{"compound": "In4GaP2As3", "space_group": "#44", "method": "MACE-MPA-0 (machine-learned potential)", "volume [Å³ per atom]": 27.3}
{"compound": "barium lead zirconium oxide (BaPbZr2O6)", "space_group": "#123", "system": "9 GPa", "method": "GGA-PBEsol", "volume [Å³ per atom]": 13.8}
{"compound": "Nb6AsP5", "space_group": "#8", "system": "uniaxial strain ∥ [001]: -1%", "method": "GGA-PBE", "volume [Å³ per atom]": 16.2}
{"compound": "La2CH2", "space_group": "I-4m2", "system": "at 8 GPa", "method": "SevenNet-l3i5+D3(BJ) (machine-learned potential)", "volume [Å³ per atom]": 20.3}
{"compound": "rock-salt strontium monotelluride", "space_group": "#225", "method": "revPBE", "volume [Å³ per atom]": 39.1}
{"compound": "ordered Mg0.5Hg0.5Se", "space_group": "#186", "method": "DFT-LDA", "volume [Å³ per atom]": 27.0}
{"compound": "Au2In5", "space_group": "I4/mmm", "system": "at 8 GPa", "method": "SevenNet-l3i5 (machine-learned potential)", "volume [Å³ per atom]": 21.1}
{"compound": "Sn4Si4C5Ge3", "space_group": "P3m1", "system": "at 6 GPa", "method": "rev-vdW-DF2", "volume [Å³ per atom]": 16.2}
{"compound": "tantalum tin telluride (TaSnTe4)", "space_group": "#10", "method": "PBE+D3(BJ)", "volume [Å³ per atom]": 29.2}
{"compound": "CSi2N4", "space_group": "#11", "system": "uniaxial strain ∥ [010]: +2%", "method": "GGA-PBEsol", "volume [Å³ per atom]": 9.1}
{"compound": "CoPdNi2Si8", "space_group": "Cm", "method": "MACE-MPA-0 (machine-learned potential)", "volume [Å³ per atom]": 14.0}
{"compound": "intermetallic AuCd3", "space_group": "#221", "system": "-0.8% biaxial strain parallel to (001)", "method": "GGA-PBEsol", "volume [Å³ per atom]": 19.1, "experimental value": "unstrained AuCd3 (P63cm): volume = 20.38 Å³/atom (diffraction)"}
{"compound": "HfNb2V3N6", "space_group": "P3m1", "system": "+2% uniaxial strain along [11-20]", "method": "SevenNet-0 (machine-learned potential)", "volume [Å³ per atom]": 10.1}
{"compound": "ordered Ba0.25Sr0.75", "space_group": "#225", "method": "MACE-MPA-0 (machine-learned potential)", "volume [Å³ per atom]": 56.2}
{"compound": "silver aluminum oxide", "space_group": "#166", "method": "MACE-MPA-0 (machine-learned potential)", "volume [Å³ per atom]": 10.9, "experimental value": "AgAlO2 (P63/mmc): volume = 11.09 Å³/atom (diffraction)"}
{"compound": "GeSi5", "space_group": "P3m1", "system": "at 1 GPa", "method": "GGA-PBEsol", "volume [Å³ per atom]": 20.3}
{"compound": "intermetallic MgAu3", "space_group": "#194", "method": "PBE+D3(BJ)", "volume [Å³ per atom]": 17.2, "experimental value": "MgAu3 (Cmcm): volume = 16.92 Å³/atom (diffraction)"}
{"compound": "ordered GeS0.5Se0.5", "space_group": "#166", "method": "GGA-PBE", "volume [Å³ per atom]": 21.5}
{"compound": "RuSe2", "space_group": "Pa-3", "method": "r2SCAN+rVV10", "volume [Å³ per atom]": 17.6, "experimental value": "volume = 17.42 Å³/atom (diffraction)"}
{"compound": "intermetallic Ag2CuAl", "space_group": "#187", "system": "4 GPa", "method": "DFT-LDA", "volume [Å³ per atom]": 14.3}
{"compound": "Li12Mn4SO11", "space_group": "#38", "method": "MACE-MPA-0 (machine-learned potential)", "remark": "not the ground state", "volume [Å³ per atom]": 11.2}
{"compound": "Fe2Si5", "space_group": "P4/mmm", "system": "+1.5% biaxial strain in the (001) plane", "method": "GGA-PBE", "volume [Å³ per atom]": 13.5}
{"compound": "antifluorite Li2S", "space_group": "Fm-3m", "method": "PBE+D3", "volume [Å³ per atom]": 14.7, "experimental value": "volume = 15.62 Å³/atom (diffraction)"}
{"compound": "BiSbSe3", "space_group": "#9", "method": "GGA-PBEsol", "volume [Å³ per atom]": 26.9}